spinel magnesium scandium sulfide (+3% strain applied along the [001] axis) was studied in GGA-PBEsol, where its total (electronic + ionic) dielectric constant equals 15.9. In the lab, unstrained As2S3 (P-1) shows a volume of 24.42 Å³/atom (diffraction). arsenic trisulfide [P-1] ((001) biaxial strain, ε = +1%) was studied in HSE06+D3, where its V/N equals 26.1 Å3/atom. Within LAK, VFe3 [Pm-3n] (remark: doubtful) is found to have a formation energy per atom of 0.02 eV/atom. Within r²SCAN, BaCu2O3 [Cmmm] ((001) biaxial strain, ε = -1%) is found to have a V/N of 14.8 Å3/atom. Nb2PtAl3 [R-3m] was studied in HSE, where its calculated bandgap energy equals 0.00 eV. Within MACE-MPA-0 (machine-learned potential), MoPd8 [I4/mmm] is found to have a V/N of 15.4 Å3/atom. UMn2Sn2 [I4/mmm] was studied in GGA-PBEsol (remark: not the ground state; without LO-TO splitting), where its highest-frequency Γ mode without LO–TO splitting equals 244 cm^-1. Within GW (G0W0 from PBE), Ba2PbTiO6 [Fm-3m] ((001) biaxial strain, ε = +3%) is found to have a calculated bandgap energy of 2.07 eV.